Computed values

We ran hybrid DFT (HSE06) on the (001) surface of Ba2CoN2 in I4/mmm (6.3 Å film) (remark: doubtful) and found that its calculated band gap is 0.7 eV.

When the (11-20) surface of RuNi2Cu in R3m (7.7 Å film) is calculated with GAM, the work function Φ is 4.2 eV.

We ran DFT (r2SCAN) on Cu2 La1 Lu1 O6 in R32 (remark: doubtful: the cell and its end members may not have kept one structure) and found that its excess enthalpy over a mechanical mixture of R-3c LaCuO3 and R-3c LuCuO3 is 17.39 meV atom⁻¹.

When As_Bi (next to 8 Bi and 4 Ca) in Bi6 Ca1 La1 in P4/mmm (site fraction 1/24) is calculated with r²SCAN+SOC, the DOS within ~0.4 eV of EF is 0.576 states/eV per atom.

When La3 Pd1(100) in Pnma (t_film = 3.6 Å) is calculated with HISS (remark: doubtful: it includes the strain energy of another functional's geometry), the surface energy σ is 1.0 J m-2.

We ran Hartree-Fock on neutral F_i in Al1 As1 Ga5 Sb5 in Pm (24-atom supercell) (remark: doubtful) and found that its total magnetization of the cell is 1 μ_B and its largest on-site spin moment is 0.278 μ_B.

We ran DFT (r2SCAN) on C1 N1 Ta2 in P-6m2 and found that its lattice parameter a is 2.990 Å and its unit-cell edge length c is 22.96 Å.

We ran hybrid DFT (HSE06) on neutral V_Sc in Mg1 N4 Nb2 Sc1 in P2/m (32-atom supercell, referenced to the pure elements) (remark: doubtful: it includes the strain energy of another functional's geometry) and found that its E_f is 4.2 eV.

When the (11-20) surface of InAl3As4 in P3m1 (8.2 Å film) is calculated with DFT (LDA), the electron affinity χ is 3.9 eV.

When Ni_Mn in As1 Bi1 Mn1 O5 in P-1 (site fraction 1/4) is calculated with HISS, the calculated largest gap near EF is 4.710 eV, the calculated occupied-unoccupied gap is 4.710 eV, the total magnetization of the cell is 3 μ_B and the largest on-site spin moment is 4.432 μ_B.

We ran DFT-PBEsol on Ir1 La1 Pt1 Si2 in P4/nmm and found that its DOS within ~0.2 eV of EF is 0.347 states/eV per atom.

When Cd1 Mg5 Se6 in C2/m is calculated with MACE-MPA-0 (machine-learned potential), the average volume per atom is 21 Å³/atom.

When Cd1 Mg5 S6(010) in C2/m (t_film = 16.6 Å) is calculated with hybrid DFT (HSE06), the calculated band gap is 2.4 eV.

We ran vdW-DF3-opt2 on Sb_Se (site 3 of 4) in S2 Se2 Sn1 Ti1 in P3m1 (site fraction 1/16) (remark: doubtful) and found that its substitution energy is 1.1 eV.

We ran hybrid DFT (HSE06) on the (110) surface of Ca5Mg in P4/mmm (11.1 Å film) and found that its work function Φ is 2.9 eV.

When neutral Te_Se in a sheet of Sb2 Se1 Te2 (20-atom supercell, referenced to the pure elements) is calculated with PET-OMat-S (machine-learned potential), the E_f is 0.2 eV.

When the (10-11) surface of Co5Te6 in R-3 (10.8 Å film) is calculated with DFT (r2SCAN), the average nearest-neighbor distance is 2.468 Å, the film thickness (nucleus to nucleus) is 9.698 Å and the shortest interatomic distance is 2.380 Å.

We ran DFT-PBEsol on Cu1 Gd1 O3 in Pnma and found that its θD from elastic constants is 395.5 K.

We ran evGW0@r²SCAN on Ag substituting for Cu in CuInTe2 in I-42d (1 in 8) and found that its calculated largest gap near EF is 0.562 eV and its calculated occupied-unoccupied gap is 0.562 eV. As measured, undoped CuInTe2 (I-42d) has a band gap of 1.06 eV.

We ran hybrid DFT (HSE06) on neutral V_Ge in Co4 Ge2 Hf3 Si2 in Immm (33-atom supercell, referenced to the pure elements) (remark: doubtful: it includes the strain energy of another functional's geometry) and found that its E_f is 3.2 eV.

We ran DFT (r2SCAN) on Nb5 Ta1 W1 in Cm and found that its ρ is 11.14 g/cm^3, its average nearest-neighbor distance is 2.812 Å, its lattice parameter a is 10.38 Å, its lattice parameter b is 3.271 Å, its unit-cell edge length c is 7.354 Å and its interaxial angle β in the conventional cell is 98.20 deg.

When neutral Sb_Ga (next to 2 P and 2 Sb) in Ga3 In3 P2 Sb4 in Cm (36-atom supercell, referenced to the pure elements) is calculated with PET-OMAD-S (machine-learned potential), the E_f is 0.9 eV.

We ran HSE12s on Cd1 Ge2 O6 Sn1 in C2/c and found that its calculated band gap is 2.1 eV.

We ran DFT-PBEsol on Ge1 Sc1 Zr1(001) in P4/nmm (t_film = 15.0 Å) and found that its surface energy σ is 1.0 J m-2.

We ran HSEsol+SOC on the (110) surface of Ti2MoAl in P4/mmm (6.8 Å film) and found that its calculated band gap is 0.0 eV.

When Bi1 Cs1 Mg1(100) in P4/nmm (t_film = 7.5 Å) is calculated with DFT (r2SCAN), the electron affinity χ is 2.5 eV.

We ran HSEsol on O4 Ti1 V1 in C2221 and found that its total magnetic moment per atom is 0.2 μB/atom.

We ran r²SCAN+SOC on the (101) surface of Ti2WGe2 in P4/mbm (12.3 Å film) and found that its work function Φ is 4.0 eV.

We ran HSE12s on Hf_Ti in Mo1 Si1 Ti1 in P31m (site fraction 1/9) and found that its DOS within ~0.4 eV of EF is 0.590 states/eV per atom.

We ran hybrid DFT (HSE06) on Co2 Ga3 Sc1 in Cmcm and found that its DOS within ~0.4 eV of EF is 0.349 states/eV per atom.

When the (010) surface of YNbO4 in P2/c (16.2 Å film) is calculated with hybrid DFT (HSE06), the surface energy σ is 1.3 J m-2.

We ran DFT (r2SCAN) on Al1 As1 In3 Sb3 in Pm and found that its excess enthalpy over a mechanical mixture of Amm2 In3AlSb4 and Amm2 In3AlAs4 is 20.89 meV atom⁻¹.